- ordered Ga0.6Al0.4N (I-4m2, no. 119), at 6 GPa: AM05 calculated bandgap energy 2.60 eV [expt.: Ga0.6Al0.4N (alloy, wurtzite, P63mc): band gap = 4.22 eV (film, 295 K, optical transmission)]
- As2 Bi1 Y3 (P-3m1, no. 164), -0.8% biaxial strain in the (0001) plane: DFT (PBEsol) D(E) averaged from about 0.2 eV below to about 0.2 eV above EF 0.255 states/eV per atom, E(ε) − E(0) 1.163 meV/atom, average in-plane stress (tensile positive) -0.877 GPa
- Zn4S3Te (R3m): DFT-LDA (remark: doubtful: the gap is so narrow that the bands may be crossed or inverted) calculated min. direct gap 0.044 eV
- Au1 Ba2 O6 Y1 (Fm-3m, no. 225): PET-MAD-S 1.6+D3(BJ) (machine-learned potential) (remark: without LO-TO splitting) highest phonon wavenumber at q = 0 (without LO–TO splitting) 696 cm⁻¹
- Br1 Cs2 Hg1 (Cmcm, no. 63): optB88-vdW average volume per atom 50.9 Å³/atom
- Ba4 Bi1 O10 P3 (P1, no. 1): DFT (PBEsol) (remark: doubtful) lattice parameter a 5.955 Å
- Ge2 Nb1 (I4/mmm, no. 139): HSE06 hybrid DFT single-crystal elastic constant C13 84.17 GPa, single-crystal elastic constant C33 334.5 GPa, single-crystal elastic constant C44 160.8 GPa, isotropic Poisson ratio (VRH) 0.198, polycrystalline longitudinal sound velocity 6.246 km s⁻¹, shear sound speed (polycrystalline) 3.834 km s⁻¹
- Al2 Mg1 O6 Si1 (R-3, no. 148): RS-DDH calculated min. direct gap 9.383 eV
- Cr1 Fe2 N1 Zn1 (P4/mmm, no. 123): optB88-vdW average volume per atom 11.0 Å³/atom
- Ba1 N8 O1 Si6 (Imm2, no. 44), -1.2% biaxial strain in the (001) plane: r2SCAN meta-GGA lattice parameter a 8.023 Å, unit cell dimension b 9.600 Å, lattice parameter c 4.865 Å, calculated density 3.845 g/cc, ⟨dNN⟩ 1.741 Å, minimum first-shell distance around Ba 2.804 Å [expt.: Ba1 N8 O1 Si6 (Imm2): a = 8.063, b = 9.665, c = 4.831 Å (X-ray diffraction, on the paper's own axes)]
- Cu1 Rh2 Ru1 Ta8 (I4/mmm, no. 139): HSE06 hybrid DFT average volume per atom 16.5 Å³/atom
- La2Pt4ZnAg3 (C222): r2SCAN meta-GGA calculated density 11.74 g/cc, ⟨dNN⟩ 2.759 Å, lattice parameter a 5.654 Å, unit cell dimension b 12.84 Å, lattice parameter c 5.640 Å, average distance from Zn to its 8 nearest neighbors 2.733 Å